{"compound": "NbP", "space_group": "I41md", "system": "Ta substituting for Nb, 1 in 18", "method": "r2SCAN", "calculated HOMO-LUMO gap [eV]": 0.000}
{"compound": "Ti8Si7Ge", "space_group": "C2/m", "system": "Ga substituting for Si (site 2 of 5), 1 in 14", "method": "PET-OMAD-S (machine-learned potential)", "substitution energy E_sub [eV]": 0.18}
{"compound": "N2TaW", "space_group": "P-6m2", "method": "LDA", "D(E) averaged from about 0.2 eV below to about 0.2 eV above EF [states/eV per atom]": 0.414, "⟨vF⟩ [10⁵ m/s]": 5.605}
{"compound": "Sn3TeSSe4", "system": "sheet", "method": "PBE0@PBE", "remark": "doubtful", "electron affinity (EA) [eV]": 4.68}
{"compound": "In2GaAlSb4", "space_group": "Cm", "system": "(010) surface, 4.5 Å film", "method": "r2SCAN", "calculated bandgap [eV]": 1.38}
{"compound": "ordered In0.5Ga0.5Se", "space_group": "P6_3mc", "system": "atomically thin sheet, 3 layers", "method": "HSE06@PBE", "calculated smallest valence-to-conduction band gap at the same k-point [eV]": 1.424}
{"compound": "Pb2Sn2SeS5", "system": "sheet", "method": "SevenNet-0 (machine-learned potential)", "remark": "doubtful: it includes the strain energy of another functional's geometry", "E_f [eV atom⁻¹]": -0.37}
{"compound": "ordered Sc0.5In0.5N", "space_group": "P3m1", "system": "Ti_In center (site 1 of 3), 1 in 9", "method": "PBEsol", "remark": "doubtful", "net magnetic moment of the simulation cell (spin only) [Bohr magnetons]": 0.113, "largest on-site spin moment [Bohr magnetons]": 0.040}
{"compound": "BaPbS2", "space_group": "R-3m", "system": "(11-20) surface, 6.5 Å film", "method": "HSE06@PBE", "calculated smallest valence-to-conduction band gap at the same k-point [eV]": 1.243}
{"compound": "GaAlO3", "space_group": "R-3", "system": "(0001) surface, 4.5 Å film", "method": "PBE", "specific surface energy [J/m^2]": 0.98}
{"compound": "Si2Zr", "space_group": "Cmcm", "system": "(001) surface, 5.5 Å film", "method": "PBEsol", "calculated bandgap [eV]": 0.00, "lab value": "bulk Si2Zr (Cmcm): band gap 0 eV (metallic, no gap)"}
{"compound": "AlSb", "system": "atomically thin sheet", "method": "r2SCAN", "D(E) averaged from about 0.4 eV below to about 0.4 eV above EF [states/eV per atom]": 0.486}
{"compound": "CoFeNi2", "space_group": "P4/mmm", "method": "PBE", "crystal density [g/cm^3]": 8.686, "⟨dNN⟩ [Å]": 2.480, "lattice constant a [Å]": 3.507, "cell parameter along the c axis [Å]": 3.608, "avg. distance from Ni to its 12 NNs [Å]": 2.504, "avg. distance from Co to its 12 NNs [Å]": 2.504}
{"compound": "AlN", "space_group": "F-43m", "system": "(110) surface, 10.8 Å film", "method": "HSE06@PBE", "calculated bandgap [eV]": 3.88, "lab value": "bulk AlN (zincblende, F-43m): band gap 5.4 eV (indirect)"}
{"compound": "beta-BeO", "method": "r2SCAN", "lattice constant a [Å]": 4.612, "cell parameter along the c axis [Å]": 2.686, "lab value": "a = 4.75, c = 2.74 Å (β, high-temperature phase, prepared at 2100 C, X-ray diffraction)"}
{"compound": "MnS", "space_group": "Fm-3m", "system": "(001) surface, 12.4 Å film", "method": "LDA (VWN)", "remark": "not the ground state", "total magnetic moment per atom [μB per atom]": 2.00}
{"compound": "trigonal Se", "space_group": "P3221", "system": "neutral H interstitial, 27-atom cell", "method": "PBE0", "calculated width of the largest electronic gap close to EF [eV]": 0.217, "calculated HOMO-LUMO gap [eV]": 0.000, "lab value": "undoped Se (hexagonal selenium, P3121): band gap 1.8 eV (quoted experimental value)"}
{"compound": "NbSe4V", "space_group": "Cmmm", "system": "(100) surface, 8.7 Å film", "method": "LDA", "D(E) averaged from about 0.2 eV below to about 0.2 eV above EF [states/eV per atom]": 0.598, "spin polarisation near the Fermi level [%]": 12.24, "largest on-site spin moment [Bohr magnetons]": 1.090}
{"compound": "B1 CdTe", "system": "(110) surface, 6.4 Å film", "method": "LDA", "remark": "doubtful: it includes the strain energy of another functional's geometry", "specific surface energy [J/m^2]": 0.60}
{"compound": "Al6AsP2Sb3", "space_group": "Cm", "method": "PBEsol", "crystal density [g/cm^3]": 3.663, "⟨dNN⟩ [Å]": 2.464, "lattice constant a [Å]": 7.157, "unit-cell edge length b [Å]": 12.40, "cell parameter along the c axis [Å]": 7.190, "lattice angle β of the conventional cell [degrees]": 109.4}
{"compound": "cuprostibite (Cu2Sb)", "system": "Sn_Sb center, 25% Sn", "method": "LAK", "D(E) averaged from about 0.4 eV below to about 0.4 eV above EF [states/eV per atom]": 0.290}
{"compound": "CoFe", "space_group": "P-6m2", "system": "(11-20) surface, 8.6 Å film", "method": "PBE", "remark": "doubtful", "⟨dNN⟩ [Å]": 2.354, "slab thickness between the outermost nuclei [Å]": 7.201, "minimum atomic pair distance r_min [Å]": 2.302}
{"compound": "alpha-OSn", "space_group": "P4/nmm", "method": "LDA", "D(E) averaged from about 0.4 eV below to about 0.4 eV above EF [states/eV per atom]": 0.045}
{"compound": "GeSi2N4", "space_group": "P21/m", "system": "(010) surface, 4.5 Å film", "method": "LDA", "ionization potential [eV]": 6.11}